Calculated properties

crystal  space group  case  theory  remark  result  measured
tetragonal intermetallic Zr₄IrCu  I422  -  r2SCAN  -  magnitude of e²qQ/h at the Ir site 189 MHz; maximum iridium nuclear quadrupole resonance (NQR) frequency 94.6 MHz  -
tetragonal ScLaO₂S  P4mm  -  GW (G0W0 from r2SCAN)  -  calculated E_g 4.99 eV  -
Y2GeO5  C2/c  holes  HSE06 with spin–orbit coupling  -  thermoelectric power at 900 K and a carrier density of 1e+21 cm⁻³ 178 μV/K  -
rhombohedral intermetallic PtAg₆Au₈  R-3  -  r2SCAN  -  principal EFG component V_zz at the Pt site -3.96 ×10²¹ V/m²; (V_xx − V_yy)/V_zz at the Pt site 0.00  -
Ba5RhAu2  C2/c  -  r2SCAN  -  principal EFG component V_zz at the Au site -9.53 ×10²¹ V/m²; (V_xx − V_yy)/V_zz at the Au site 0.85; magnitude of e²qQ/h at the Au site 126 MHz; maximum gold nuclear quadrupole resonance (NQR) frequency 70.2 MHz  -
Au(001) on TiO2(110) (rutile structure)  -  -  r2SCAN+rVV10  this method failed a lab check: a work of adhesion's change between two substrates  interface separation energy 0.61 J m⁻²; effective work of adhesion min(W_sep, 2γ_metal) 0.61 J m⁻²; contact angle θ 124 °  Au on TiO2: work of adhesion 0.71 J/m² ((110) face, solid metal particles, ultrahigh vacuum, HRSEM particle shape)
Ba5V3O12F  P63/m  La on Ba's site, site 4f at 1/3 2/3 0.0, in the growth that favours it most  r2SCAN with HSE06 band edges  further charges may be stable  defect formation energy E^f for a mid-gap Fermi level -0.88 eV  -
trigonal CaSb₄Te₇  P-3m1  hole transport  HSE06 with spin–orbit coupling  -  maximum power factor divided by relaxation time at 300 K with a Seebeck coefficient magnitude of at least 100 μV/K 4.3 ×10¹⁰ W/(m K² s)  -
monoclinic SnO₂Se₂Cl₈  C2/c  -  r2SCAN+rVV10  -  root-mean-square displacement of Sn along one axis at 0 K 0.043 Å; root-mean-square displacement of O along one axis at 0 K 0.069 Å; root-mean-square displacement of Se along one axis at 0 K 0.049 Å; root-mean-square displacement of Cl along one axis at 0 K 0.070 Å  -
monoclinic intermetallic Fe₃Rh₄Ir₂  C2/m  -  r2SCAN  -  principal EFG component V_zz at the Ir site 2.40 ×10²¹ V/m²; (V_xx − V_yy)/V_zz at the Ir site 0.38; magnitude of e²qQ/h at the Ir site 47.3 MHz; maximum iridium nuclear quadrupole resonance (NQR) frequency 24.2 MHz  -
Ca3HfZr2N6  C2/m  Nb on Hf's site, in the growth that favours it most  r2SCAN with HSE06 band edges  further charges may be stable  defect formation energy E^f for a mid-gap Fermi level -0.73 eV  -
Sr4V2O4(Se2O5)(SeO3)4  Fdd2  on the r2SCAN structure  G0W0 from r2SCAN, plus r2SCAN's shift by spin-orbit coupling  -  calculated direct gap E_g^dir 5.08 eV  band gap 2.66 eV (powder, UV-vis diffuse reflectance)
monoclinic holmium osmium germanide Ho₂OsGe₂  C2/m  189Os Mössbauer spectrum  r2SCAN  -  Os quadrupole coupling constant 10.18 mm/s; principal EFG component V_zz at the Os site 14.3 ×10²¹ V/m²; (V_xx − V_yy)/V_zz at the Os site 0.63  -
VPd4Au  Pmmm  -  r2SCAN with spin–orbit coupling  -  magnetocrystalline anisotropy coefficient 0.28 MJ/m³; magnetocrystalline anisotropy energy 0.16 meV per magnetic atom  -
berlinite (AlPO4)  P3121  at 600 K  r2SCAN  -  frequency below which phonons contribute 50% of κ_L 75 cm^-1; frequency below which phonons contribute 90% of κ_L 332 cm^-1  -
rhombohedral In₄ZnP₄S  R3m  hole transport  r2SCAN with spin–orbit coupling  The undoped crystal's own electrons and holes change the coefficient by 10 μV/K or more up to 10¹⁸ per cm³ at 900 K, and the second set's often at heavier doping and lower temperature too. Those values hang on the gap, and on giving electrons and holes the same relaxation time. r2SCAN usually makes a gap too narrow. HSE06 gives these bands a gap of 1.36 eV  thermoelectric power at 300 K and a carrier density of 1e+21 cm⁻³ 25 μV/K  -